First-principles data

Calculations on Ba<sub>2</sub>LuGaSnO<sub>3</sub> (No. 129) with r²SCAN yield a volume of 20.8 Å³ per atom.

With PBEsol, we obtain for L12 titanium trialuminide (No. 221) a volume of 15.4 Å³ per atom.

With r2SCAN with the RPA's correction, we obtain for a neutral Ga vacancy in GaAl3N4 (Cm) an energy of a vacancy of Ga with the RPA's correction of 8.17 eV.

With r2SCAN+rVV10, we obtain for TlMg<sub>3</sub>In<sub>5</sub>Te<sub>12</sub> (No. 82) an energy of formation of -0.56 eV per atom.

Calculations on IrPO<sub>4</sub> (No. 63) with r²SCAN yield a net moment of 0.00 μB per atom.

With HSE06, we obtain for NaOH·H<sub>2</sub>O (No. 61) a calculated band gap of 6.26 eV.

With r2SCAN+rVV10, we obtain for Cs<sub>6</sub>Pb<sub>5</sub>GaBr<sub>18</sub> (011) (No. 2) a surface energy of 0.20 J/m².

With HSE06, we obtain for zircon-type yttrium vanadate a calculated band gap of 4.49 eV. Experimentally, it has a band gap of 3.8 eV (zircon, single crystal, optical absorption and reflectance).

With r²SCAN, we obtain for ScH<sub>2</sub>I (No. 14) a density of 3.77 g/cm³, an energy above competing phases of 21 meV/atom and a cohesive energy of 3.35 eV/atom.

With HSE06, we obtain for AgHg<sub>2</sub> (No. 194) a calculated band gap of 0.00 eV.

With r2SCAN+rVV10, we obtain for Be<sub>4</sub>TeSe<sub>3</sub> (11-20) (No. 156) an ionization potential of 5.54 eV.

Calculations on MnVO4 (C2/c) with r2SCAN+U yield a volume of 12.2 Å³ per atom.

With r²SCAN, we obtain for YCo<sub>3</sub>GeB (10-10) (No. 191) a surface energy of 2.25 J/m².

Calculations on Fe on B's site in Ca2B2S5 (C2/c) with r2SCAN, against HSE06's band edges yield a defect's donor level, below the conduction-band bottom of 3.45 eV, a defect's acceptor level, above the valence-band top of 1.62 eV and a defect's deepest level, from the nearer band edge of 1.62 eV.

With r²SCAN, we obtain for Al5Mo7N14 (Cmcm) an energy above competing phases of 47 meV/atom and a states at Fermi level of 0.14 per eV per atom.

Calculations on Sc<sub>6</sub>Ti<sub>3</sub>C<sub>7</sub> (No. 162) with r²SCAN (remark: the magnetic order is undecided) yield a largest atomic moment of 0.08 μB, a magnetisation of 0.11 T and a size of the spin polarisation at Fermi level of 15 %.